Within r2SCAN+D3(BJ), potassium lithium palladium chloride (KLiPdCl₆) in P312 (under biaxial strain of -2.4% in the (112̄0) plane) is found to have a volume of 25.2 Å³/atom.
Hf₄AlAsN₂ in P6̄m2 was studied in SCAN, where its volume equals 15.2 Å³/atom.
the In-Sn-Pb compound In₂SnPb in I4̄m2 (+1% axial strain in the [010] direction) was studied in DFT (PBEsol), where its volume equals 27.2 Å³/atom.
the V-Cu-Ag compound V₃CuAg in Cmcm was studied in r2SCAN meta-GGA, where its volume equals 13.7 Å³/atom.
galena (lead sulfide) (under biaxial strain of -1% in the (111) plane) was studied in r2SCAN0, where its volume equals 26.2 Å³/atom. In experiments on unstrained PbS (Fm-3m), the volume is 25.86 Å³/atom (120 K, diffraction).
Within SevenNet-0 (machine-learned potential), InAl₂As₂P in P3m1 is found to have a volume of 24.4 Å³/atom.
Within r2SCAN+SOC, the Ti-Cu-Sn compound Ti₃Cu₄Sn₂ in P6̄2m is found to have a volume of 15.9 Å³/atom.
Ca₂SbN₃ in C2/c was studied in HSE06 hybrid DFT, where its volume equals 15.8 Å³/atom.
Within r2SCAN+rVV10, TiSO in P21212 is found to have a volume of 13.9 Å³/atom.
the Ta-Au compound TaAu₃ in P4/mmm was studied in r2SCAN meta-GGA, where its volume equals 17.5 Å³/atom.
Within r2SCAN meta-GGA, the Mn-Pd-Pb compound MnPd₂Pb in Fm3̄m (under biaxial strain of -1.2% in the (001) plane) is found to have a volume of 17.3 Å³/atom.
Within rVV10, vanadium tin platinum selenide (VSnPtSe₆) in Cm is found to have a volume of 23.4 Å³/atom.
Within SCAN, Si₇C in Pmm2 (+2.4% axial strain in the [010] direction) is found to have a volume of 17.4 Å³/atom.
InGa3NP2As in Pmm2 was studied in DFT (PBEsol), where its volume equals 19.4 Å³/atom.
Within HSE06 hybrid DFT, the Y-Zn-Ga compound Y₃Zn₂Ga in C2/m is found to have a volume of 23.0 Å³/atom.
Sr₄PBiO in I4mm was studied in HSE06 hybrid DFT, where its volume equals 29.3 Å³/atom.
Within DFT (PBEsol), francium potassium bromide (FrK₃Br₄) in Cmmm is found to have a volume of 38.9 Å³/atom.
Within N12, K₃La₃S₃Te₂Se in Cm is found to have a volume of 32.0 Å³/atom.
scheelite calcium tungstate (-3% axial strain in the [001] direction) was studied in DFT (PBEsol), where its volume equals 12.6 Å³/atom. Measurements on unstrained CaWO4 (I41/a) find a volume of 13.02 Å³/atom (298 K, diffraction).
Within MS1, the Ba-Pd-Ag-Ga compound BaPdAgGa in R3m is found to have a volume of 25.1 Å³/atom.
Within HSE06 hybrid DFT, Cu2TlGaS4 in I-4 is found to have a volume of 20.6 Å³/atom.
scandium antimonide (Sc₂Sb) in P4/nmm was studied in r2SCAN meta-GGA, where its volume equals 23.2 Å³/atom. When it is measured, the volume is 23.09 Å³/atom (293 K, diffraction).
Within r2SCAN meta-GGA, rutile tin dioxide is found to have a volume of 12.1 Å³/atom. Measurements on it find a volume of 11.97 Å³/atom (diffraction).
Cs₂CaZn₂Se₃S in Cm was studied in PET-OMat-S (machine-learned potential), where its volume equals 30.0 Å³/atom.